Computed values

At the PBE level, ordered Hf0.5Ti0.5SiC2 (P3m1) (ε_biax = -1.5% in the (0001) plane) shows a lattice constant a of 3.207 Å, a lattice constant c of 11.06 Å, a density of 5.572 g/cm³, a mean distance to the nearest neighbour of 1.953 Å, a shortest distance from Si to its first shell of neighbours of 1.906 Å and a longest distance from Si to its first shell of neighbours of 1.942 Å.

According to PBEsol, indium gallium phosphide (In2GaP3) (P3m1) has a lattice constant a of 4.052 Å, a lattice constant c of 9.960 Å, a density of 4.599 g/cm³, a mean distance to the nearest neighbour of 2.447 Å, a shortest distance from P to its first shell of neighbours of 2.351 Å and a longest distance from P to its first shell of neighbours of 2.547 Å.

At the PBEsol level, ordered Hf0.5Zr0.5O2 (P2_1) (ε_biax = +2.4% in the (010) plane) shows a lattice constant a of 5.225 Å, a lattice constant b of 5.081 Å, a lattice constant c of 5.396 Å, a density of 7.846 g/cm³, a mean distance to the nearest neighbour of 2.072 Å and a shortest distance from O to its first shell of neighbours of 2.030 Å.

At the PBE level, Ti3Ta3C4Si2 (P3m1) (ε_biax = -1.6% in the (0001) plane) shows a lattice constant a of 3.078 Å, a lattice constant c of 18.07 Å, a density of 8.856 g/cm³, a mean distance to the nearest neighbour of 2.236 Å, a shortest distance from Ta to its first shell of neighbours of 2.180 Å and a longest distance from Ta to its first shell of neighbours of 2.227 Å.

At the PBEsol level, ZrO2 (P42/nmc) (at 3 GPa) shows a lattice constant a of 3.572 Å, a lattice constant c of 5.138 Å, a density of 6.241 g/cm³, a mean distance to the nearest neighbour of 2.076 Å, a shortest distance from Zr to its first shell of neighbours of 2.076 Å and a longest distance from Zr to its first shell of neighbours of 2.076 Å. In experiments on ZrO2 (P42/nmc) at ambient pressure, a = 3.599, c = 5.159 Å (powder X-ray diffraction). In experiments on ZrO2 (tetragonal, P42/nmc) at ambient pressure, the density is 6.1 g/cm³ (theoretical density).

At the PBE level, Ga5AlN6 (Cm) (+1.2% biaxial strain in the (001) plane) shows a lattice constant a of 16.84 Å, a lattice constant b of 3.242 Å, a lattice constant c of 5.182 Å, a density of 5.397 g/cm³, a mean distance to the nearest neighbour of 1.957 Å and a shortest distance from Al to its first shell of neighbours of 1.918 Å.

At the r2SCAN+D3(BJ) level, Mo4Se7Te (Cm) (-1% uniaxial strain along [001]) shows a lattice constant a of 27.04 Å, a lattice constant b of 3.338 Å, a lattice constant c of 5.706 Å, a density of 7.020 g/cm³, a mean distance to the nearest neighbour of 2.535 Å and a shortest distance from Te to its first shell of neighbours of 2.694 Å.

At the r2SCAN level, ordered MoSi0.5Ge1.5 (Pm) (external pressure of 10 GPa) shows a lattice constant a of 6.164 Å, a lattice constant b of 3.368 Å, a lattice constant c of 8.417 Å, a density of 8.323 g/cm³, a mean distance to the nearest neighbour of 2.524 Å and a shortest distance from Ge to its first shell of neighbours of 2.455 Å.

At the rVV10 level, PtOTe (P3m1) shows a lattice constant a of 3.712 Å, a lattice constant c of 4.368 Å, a density of 10.79 g/cm³ and a mean distance to the nearest neighbour of 2.458 Å.

According to r2SCAN, ordered GaP0.5As0.25Sb0.25 (Amm2) (+1.5% uniaxial strain parallel to [100]) has a lattice constant a of 4.072 Å, a lattice constant b of 8.025 Å, a lattice constant c of 11.30 Å, a density of 4.835 g/cm³, a mean distance to the nearest neighbour of 2.426 Å and a shortest distance from Sb to its first shell of neighbours of 2.564 Å.

At the PBE+D3(BJ) level, gold indium iodide (AuInI4) (C2/m) (external pressure of 3 GPa) shows a lattice constant a of 13.02 Å, a lattice constant b of 4.118 Å, a lattice constant c of 7.095 Å, a density of 7.276 g/cm³ and a mean distance to the nearest neighbour of 2.911 Å.

According to PBEsol, tungsten molybdenum oxide (W2MoO9) (Cmmm) (-1.2% uniaxial strain parallel to [010]) has a lattice constant a of 7.428 Å, a lattice constant b of 12.64 Å, a lattice constant c of 3.805 Å, a density of 5.647 g/cm³, a mean distance to the nearest neighbour of 1.896 Å and a shortest distance from W to its first shell of neighbours of 1.894 Å.